Q: What does RPBE against the same mixture relaxed again give for cubic AlPtSc₄ in F4̄3m (compare: mixture)?
A: The RPBE energy relative to the mixture of competing phases is 8 meV/atom.

Task: estimate the DFT (PBEsol) result for chromium aluminum carbide MAX phase in P6₃/mmc.
Answer: atomic volume 10.8 Å^3/atom

Task: estimate the strained cells' levels (r2SCAN, without spin-orbit coupling) result for orthorhombic InScSe₃ in Cmc2₁.
Answer: CBM deformation potential E_def 1.6 eV

Q: What does r2SCAN meta-GGA give for cubic In₃Sc₄Zn in Im3̄m?
A: The formation energy from the elements is -0.48 eV atom⁻¹.

Q: What does r2SCAN+rVV10 give for Tl2SrO4 in Pnma?
A: The net spin moment is 0.00 μB per atom.

Q: What does Meep, on r2SCAN+U with the gap of HSE06 give for inverse trirutile Cr₂O₆W in P4₂/mnm?
A: The wire-grid polarisation extinction ratio for 248 nm light is 17.7 dB and the transmittance of the wire-grid polariser at a wavelength of 248 nm is 56 %.

Task: estimate the B3LYP result for chalcopyrite copper aluminum ditelluride.
Answer: formation energy from the elements -0.62 eV atom⁻¹

Task: estimate the strained cells' stresses (r2SCAN) result for CuAlSnS4 in Imma.
Answer: AMSET input longitudinal modulus 147 GPa

Task: estimate the r2SCAN+rVV10 result for the (11-20) surface of La3MgBi5 in P63/mcm.
Answer: work function 3.75 eV

Task: estimate the Boltzmann equation in r2SCAN result for monoclinic calcium metavanadate in C2/m.
Answer: fractional contribution of intermode tunnelling to κph at T = 300 K from the phonon Boltzmann equation in r2SCAN 10.81 %, highest-to-lowest directional ratio of lattice thermal conductivity κl at 300 K obtained by solving the BTE with r2SCAN force constants 3.68, smallest principal value of the lattice thermal conductivity tensor at 300 K from the Boltzmann transport equation with r²SCAN 1.87 W/mK, ⟨Γ/ω⟩ (phonon BTE, r2SCAN, 300 K) 3.75 % and isotropic average of the lattice thermal conductivity at 300 K at the r2SCAN level 4.06 W/mK

Task: estimate the r2SCAN+rVV10 result for defect chalcopyrite cadmium thioaluminate (100) in I4̄.
Answer: γ_surf 0.80 J m⁻²

Task: estimate the r2SCAN meta-GGA result for rock-salt lanthanum monoselenide.
Answer: minimum over directions of the r2SCAN phonon-limited resistivity ρ at 300 K 22.11 uOhm cm

Task: estimate the r2SCAN meta-GGA result for Sr3As4 in Fdd2 (carriers: electrons, per-atom: 0.05).
Answer: r2SCAN superconducting transition temperature at a doping of 0.05 electrons per atom 2.8 K, r2SCAN superconducting transition temperature from anisotropic theory with 0.05 added electrons per atom 3.1 K, e-ph coupling parameter for 0.05 excess electrons per atom using the r²SCAN functional 0.60 and r2SCAN logarithmically averaged phonon energy ħω_log with 0.05 added electrons per atom 11.4 meV

Q: What does strained cells' stresses (r2SCAN+rVV10) give for KLuZnTe3 in Cmcm?
A: The AMSET input longitudinal modulus is 43 GPa.

Q: What does Boltzmann equation in r2SCAN give for tetragonal CdMg₆O₈Zn in P4/mmm?
A: The highest-to-lowest directional ratio of lattice thermal conductivity κl at 300 K obtained by solving the BTE with r2SCAN force constants is 1.09, the lowest directional κL at 300 K (r2SCAN) is 10.7 W/mK, the ⟨Γ/ω⟩ (phonon BTE, r2SCAN, 300 K) is 2.17 % and the orientation-averaged phonon thermal conductivity at 300 K from r²SCAN Boltzmann transport calculations is 11.34 W/mK.

Q: What does HSE06 hybrid DFT give for monoclinic AsMg₂P₃Sn₂ in C2 (temperature: 300)?
A: The component of the lattice thermal conductivity tensor along c at 300 K (DFT-HSE06, BTE) is 15.05 W/mK.

Task: estimate the r2SCAN with the gap of HSE06, with independent particles result for spinel zinc gallate.
Answer: extinction coefficient k of the film at 365 nm 0.00 and film n at 365 nm 1.97

Q: What does r2SCAN meta-GGA give for orthorhombic O₆Sr₂TaTm in Imm2?
A: The atomic volume is 14.2 Å^3/atom.
In experiments on O6Sr2TaTm (P21/c), the volume is 13.90 Å³/atom (diffraction).

Q: What does r2SCAN+rVV10 give for orthorhombic zinc monoarsenide?
A: The lattice thermal conductivity along the a axis at 300 K from the Boltzmann transport equation with r2SCAN is 3.12 W/mK, the κL along b at 300 K (r2SCAN, phonon BTE) is 3.65 W/mK, the lattice thermal conductivity along the c axis at 300 K (BTE, r2SCAN) is 3.77 W/mK, the MFP below which phonons contribute 50% of κ_lat at 300 K (r²SCAN, BTE) is 97.8 nm, the isotropic average of the lattice thermal conductivity tensor at 300 K without isotopic disorder (phonon Boltzmann equation, r2SCAN meta-GGA) is 3.53 W/mK and the 4ph scattering rate Γ_4ph normalised by the total rate for heat-carrying modes at 300 K (BTE with r2SCAN force constants) is 8.7 %.
In the lab, it shows a thermal conductivity of 2 W/(m K) (295 K, total conductivity measured at 2-400 K).

Q: What does HSE06+D3 give for orthorhombic Cu₂GeSe₂Te in Cmc2₁?
A: The atomic volume is 22.3 Å^3/atom.

Task: estimate the r2SCAN+D4 result for laitakarite (Bi4Se3) in R-3m.
Answer: atomic volume 30.9 Å^3/atom
In experiments on Bi4Se3 (R-3m), the volume is 30.08 Å³/atom (diffraction).

Task: estimate the r2SCAN meta-GGA result for trigonal AlBiO₆Te in P312.
Answer: lattice thermal conductivity along the a axis at 300 K from the Boltzmann transport equation with r2SCAN 7.42 W/mK, κL along b at 300 K (r2SCAN, phonon BTE) 7.42 W/mK, lattice thermal conductivity along the c axis at 300 K (BTE, r2SCAN) 5.35 W/mK, MFP below which phonons contribute 50% of κ_lat at 300 K (r²SCAN, BTE) 22.4 nm, isotropic average of the lattice thermal conductivity tensor at 300 K without isotopic disorder (phonon Boltzmann equation, r2SCAN meta-GGA) 6.76 W/mK and 4ph scattering rate Γ_4ph normalised by the total rate for heat-carrying modes at 300 K (BTE with r2SCAN force constants) 6.5 %

Q: What does r2SCAN meta-GGA give for ErNiSn in Pnma?
A: The hyperbolic window width ΔE is 0.00 eV, the chroma √(a*² + b*²) is 5, the L* is 72, the a* value is 4, the b* is 2 and the minimum plasma frequency over polarization directions is 3.28 eV.

Q: What does r2SCAN meta-GGA give for Hf5Sn3O in P63/mcm?
A: The intermediate-to-maximum principal plasma frequency ratio is 0.60, the solar absorptance of a flat surface is 49 %, the T_vis (daylight, 10 nm thick film) is 23 %, the negative of the ratio of the real to the imaginary part of the permittivity at 633 nm is 0.00, the reflectance (633 nm) is 49 % and the polarization contrast in reflectance at 633 nm is 4 points.